{"formula": "C10H18Cu3N4O16P4", "sg": "#2", "xc": "HSE06 hybrid DFT", "calculated minimum vertical gap between the valence and conduction bands [eV]": 3.82}
{"formula": "Cu2HgSnTe2Se2", "sg": "#42", "xc": "HSE06 hybrid DFT", "calculated minimum vertical gap between the valence and conduction bands [eV]": 0.20, "calculated E_gap with SO coupling [eV]": 0.06, "calculated smallest same-k valence-to-conduction gap with SOC [eV]": 0.08}
{"formula": "Zn2Mo3O8", "sg": "#186", "lab value": "smallest direct gap 1.9 eV (single crystal, photoelectrochemical photocurrent spectrum), band gap 1.75 eV (polar hexagonal A2Mo3O8 (kamiokite type), single crystal, optical transmittance)", "xc": "GW (G₀W₀@r²SCAN)", "calculated minimum vertical gap between the valence and conduction bands [eV]": 2.93, "QP renormalization factor Z_VBM": 0.76, "quasiparticle residue at the bottom of the conduction band": 0.74, "calculated E_gap with SO coupling [eV]": 2.90, "calculated smallest same-k valence-to-conduction gap with SOC [eV]": 2.93}
{"formula": "C35H24N2O14Rh2", "sg": "#2", "xc": "HSE06 hybrid DFT", "calculated minimum vertical gap between the valence and conduction bands [eV]": 2.82, "calculated E_gap with SO coupling [eV]": 2.77}